First-principles data

- rhombohedral HgGaSbTe in #160, Se_Te, with 6.25% selenium: HSE06 calculated max. energy gap near EF 0.310 eV, calculated energy gap between occupied and unoccupied states 0.310 eV
- trigonal Ba3MgTaNbO9 in #156, neutral Nb_i, supercell of 30 atoms: HISS calculated max. energy gap near EF 2.556 eV, calculated energy gap between occupied and unoccupied states 1.533 eV, net μ_spin per cell 3 μB, largest local magnetic moment (spin contribution) 1.449 μB
- trigonal In4GaAlN6 in #143, neutral v_N (next to 1 Ga and 3 In), supercell of 36 atoms: PBEsol calculated max. energy gap near EF 1.278 eV, calculated energy gap between occupied and unoccupied states 0.000 eV
- orthorhombic Na2Pd3O4 in #71, neutral v_O, supercell of 36 atoms: GW (G₀W₀@r2SCAN) calculated max. energy gap near EF 1.195 eV, calculated energy gap between occupied and unoccupied states 1.195 eV
- monoclinic CaV2O6 (calcium metavanadate) in #12, Ta_Ca, with 16.7% tantalum: HSE06 (remark: doubtful) calculated max. energy gap near EF 2.442 eV
- rhombohedral Ca3Co2O6 in #167, Ir_Co (site 1 of 2), on 1 of 8 sublattice sites: HSE06 calculated max. energy gap near EF 1.492 eV, calculated energy gap between occupied and unoccupied states 1.363 eV, net μ_spin per cell 12 μB, largest local magnetic moment (spin contribution) 3.088 μB [experiment: Ca3Co2O6 (R-3c): band gap = 1.55 eV (film, 100 nm, optical absorption)]
- rhombohedral GaAl6N3P4 in #160, neutral P_N (next to 3 Al and 1 Ga), supercell of 42 atoms: HSE06 calculated max. energy gap near EF 0.423 eV, calculated energy gap between occupied and unoccupied states 0.423 eV
- rhombohedral Al2B4N5As in #146, Cd_Al (site 2 of 2), on 1 of 8 sublattice sites: PBEsol+D3(BJ) calculated max. energy gap near EF 2.739 eV, calculated energy gap between occupied and unoccupied states 0.100 eV
- thortveitite-type indium germanate in #12, Nb_In, on 1 of 6 sublattice sites: r2SCAN (remark: doubtful: the moment doesn't fit the electron count, so bands are partly filled on this k-mesh) calculated max. energy gap near EF 2.747 eV, calculated energy gap between occupied and unoccupied states 0.000 eV [experiment: undoped In2Ge2O7 (C2/m): band gap = 4.43 eV]
- orthorhombic ordered Mg0.5Cd0.5Te in #26, Se_Te (site 1 of 2), with 6.25% selenium: evGW@r2SCAN calculated max. energy gap near EF 2.834 eV, calculated energy gap between occupied and unoccupied states 2.834 eV
- rhombohedral In7P3As4 in #146, Si_P, on 1 of 6 sublattice sites: HISS calculated max. energy gap near EF 1.047 eV, calculated energy gap between occupied and unoccupied states 0.000 eV
- CdI2-type tin diselenide: r2SCAN0 calculated max. energy gap near EF 2.310 eV, calculated energy gap between occupied and unoccupied states 2.310 eV [experiment: band gap = 1.2 eV (300 K, optical absorption)]
- scheelite-type yttrium orthovanadate, neutral O_i, supercell of 24 atoms: LAK calculated max. energy gap near EF 2.889 eV, calculated energy gap between occupied and unoccupied states 2.889 eV [experiment: undoped YVO4 (I41/amd): band gap = 3.5 eV]
- HfSnPtSe6, neutral Se_Pt in a sheet, supercell of 36 atoms: HSEsol calculated max. energy gap near EF 1.501 eV, calculated energy gap between occupied and unoccupied states 1.501 eV
- monoclinic InGa2P3 in #5, neutral In_Ga (site 2 of 2), supercell of 36 atoms: evGW0@r2SCAN (remark: doubtful: the k-mesh, or the interpolation on it, may be too coarse) calculated max. energy gap near EF 1.941 eV, calculated energy gap between occupied and unoccupied states 1.941 eV
- tetragonal palladium sulfide, Au_Pd (site 2 of 3), on 1 of 16 sublattice sites: HSE06 calculated max. energy gap near EF 0.541 eV, calculated energy gap between occupied and unoccupied states 0.000 eV [experiment: PdS (P42/m): band gap = 1.6 eV (approximate, n-type)]